We ran r²SCAN on trigonal lutetium copper selenide (LuCuSe2) (P3m1) and found that its donor level depth E_C − E_D (hydrogenic model) is 77.8 meV, its a_B* of a hydrogen-like donor is 6.1 Å and its static dielectric constant for point-charge screening is 15.0.
We ran r²SCAN on BiB3O6 (Pca21) and found that its bulk modulus B is 148 GPa. In experiments on BiB3O6 (C2), the bulk modulus is 38 GPa (high-pressure powder XRD).